Calculated properties

Formula	Space group	Case	Functional	Remark	Result	experiment
A15 PtV₃	No. 223	Zr_V, substituted fraction x = 1/24	hybrid DFT (HSE06)	-	electronic density of states near the Fermi level (within about 0.4 eV) 0.746 states/eV per atom	-
Sc₈As₄S₃	No. 12	Zr_Sc (next to 2 As and 3 S), substituted fraction x = 1/16	DFT (PBEsol)	-	electronic density of states near the Fermi level (within about 0.4 eV) 0.408 states/eV per atom	-
Co2NiCuAl4	Pmm2	Mn substituting for Co (site 2 of 2), 1 in 8	r²SCAN+SOC	-	electronic density of states near the Fermi level (within about 0.4 eV) 0.416 states/eV per atom	-
antiperovskite PdCo₃N	-	-	DFT (r2SCAN)	-	electronic density of states near the Fermi level (within about 0.4 eV) 0.623 states/eV per atom; electron spin polarization in an energy window around E_F -76.22 %; maximum local spin moment 1.794 μB	PdCo3N (Pm-3m): ordered moment = 1.2 μB (film, for Co, magnetometry)
Ni₂WSi₃	No. 26	-	DFT (PBEsol)	-	electronic density of states near the Fermi level (within about 0.4 eV) 0.246 states/eV per atom	-
Al₄Pd₃Ir	No. 146	Ag_Ir, substituted fraction x = 1/4	MS-PBEl	-	electronic density of states near the Fermi level (within about 0.4 eV) 0.333 states/eV per atom	-
Al₂GaN₂As	No. 1	neutral V_N (next to 3 Al and 1 Ga), 24-site supercell	r²SCAN+SOC	-	electronic density of states near the Fermi level (within about 0.4 eV) 0.125 states/eV per atom	-
Sc₂C	No. 164	Fe_Sc, substituted fraction x = 1/18	hybrid DFT (HSE06)	doubtful: the cells may be in different spin or electronic states, so their differences needn't come from the stated change	electronic density of states near the Fermi level (within about 0.4 eV) 0.386 states/eV per atom	-
In₅Rh₆La	No. 65	-	HISS	-	electronic density of states near the Fermi level (within about 0.4 eV) 0.254 states/eV per atom	-
Cu₆AgPt	No. 123	neutral V_Cu (next to 4 Ag and 8 Cu), 32-site supercell	rev-vdW-DF2	-	electronic density of states near the Fermi level (within about 0.4 eV) 0.306 states/eV per atom	-
Zn₄Mg₆Ba	No. 187	-	DFT (LDA)	doubtful	electronic density of states near the Fermi level (within about 0.4 eV) 0.409 states/eV per atom	-
PdNbSi	No. 62	Li_Si, with 25% lithium	DFT (r2SCAN)	-	electronic density of states near the Fermi level (within about 0.4 eV) 0.521 states/eV per atom	-
AgNi₂Sc	No. 123	-	rev-vdW-DF2	-	electronic density of states near the Fermi level (within about 0.4 eV) 0.451 states/eV per atom	-
ordered Hf₀.₅Ti₀.₅Ni₂	No. 216	Cu_Ni, substituted fraction x = 1/16	DFT (PBEsol)	-	electronic density of states near the Fermi level (within about 0.4 eV) 1.078 states/eV per atom	-
SnAg₄La	No. 216	-	hybrid DFT (HSE06)	-	electronic density of states near the Fermi level (within about 0.4 eV) 0.418 states/eV per atom	-
WNb₁₁	No. 71	-	DFT (PBEsol)	-	electronic density of states near the Fermi level (within about 0.4 eV) 1.301 states/eV per atom; Voigt–Reuss–Hill shear modulus 32.68 GPa; E_VRH 92.74 GPa; Poisson's ratio (Voigt–Reuss–Hill average) 0.419; speed of sound (longitudinal, polycrystalline) 4.934 km/s; transverse wave speed c_T in a polycrystalline solid 1.842 km/s	-
La2ZnO2	I4/mmm	C substituting for O, 1 in 10	DFT (PBEsol)	-	electronic density of states near the Fermi level (within about 0.4 eV) 0.419 states/eV per atom	-
AlCu₃Sc₂	No. 194	neutral V_Al, 36-site supercell	BEEF-vdW	doubtful: the average over energy may be far from the value at the Fermi level itself, and can even change the other way	electronic density of states near the Fermi level (within about 0.4 eV) 0.843 states/eV per atom	-
GaPdF₆	No. 2	neutral V_Ga, 32-site supercell	HISS	-	electronic density of states near the Fermi level (within about 0.4 eV) 0.144 states/eV per atom	-
Sn₃Al₂Zn₃N₈	No. 6	neutral V_Al (site 2 of 2), 32-site supercell	DFT (r2SCAN)	-	electronic density of states near the Fermi level (within about 0.4 eV) 0.244 states/eV per atom	-
Y3Ir2NiAl3	P31m	neutral Ir vacancy, 27-atom cell	DFT (r2SCAN)	-	electronic density of states near the Fermi level (within about 0.4 eV) 0.600 states/eV per atom	-
AlNiRh₂	No. 225	Cu_Ni, substituted fraction x = 1/8	DFT (PBEsol)	-	electronic density of states near the Fermi level (within about 0.4 eV) 1.040 states/eV per atom; electron spin polarization in an energy window around E_F -34.76 %; net magnetic moment of the simulation cell (spin only) 11.92 μB; maximum local spin moment 0.843 μB	-
Sc2ZnAl3	P63/mmc	-	r²SCAN+rVV10	-	electronic density of states near the Fermi level (within about 0.4 eV) 0.641 states/eV per atom	-
Sn₄Cu₃Ag₉	No. 6	-	DFT (r2SCAN)	doubtful: the k-mesh, or the interpolation on it, may be too coarse	electronic density of states near the Fermi level (within about 0.4 eV) 0.277 states/eV per atom	-
GaBPSb	No. 8	Sn_Sb (site 3 of 3), substituted fraction x = 1/6	r²SCAN+SOC	-	electronic density of states near the Fermi level (within about 0.4 eV) 0.093 states/eV per atom	-
tetragonal AlPt₃	No. 127	Rh_Al, substituted fraction x = 1/8	DFT (PBEsol)	-	electronic density of states near the Fermi level (within about 0.4 eV) 0.795 states/eV per atom	-
AlCo₂Si₂	No. 164	Ge_Si, substituted fraction x = 1/18	DFT (LDA)	-	electronic density of states near the Fermi level (within about 0.4 eV) 0.334 states/eV per atom	-
WNb₂HfN₄	No. 187	neutral Nᵢ, 32-site supercell	HSE12s	-	electronic density of states near the Fermi level (within about 0.4 eV) 0.250 states/eV per atom	-
BiZrY	No. 139	Pb_Bi, substituted fraction x = 1/10	DFT (r2SCAN)	-	electronic density of states near the Fermi level (within about 0.4 eV) 0.943 states/eV per atom	-
ordered BaIn₀.₅Ga₃.₅	No. 115	-	r²SCAN+SOC	-	electronic density of states near the Fermi level (within about 0.4 eV) 0.262 states/eV per atom	-
TaHfSe	No. 129	neutral V_Hf, 24-site supercell	r²SCAN+D3(BJ)	-	electronic density of states near the Fermi level (within about 0.4 eV) 0.539 states/eV per atom	-
AuPd₂Se₃	No. 164	Cu_Au, substituted fraction x = 1/6	hybrid DFT (HSE06)	-	electronic density of states near the Fermi level (within about 0.4 eV) 0.215 states/eV per atom	-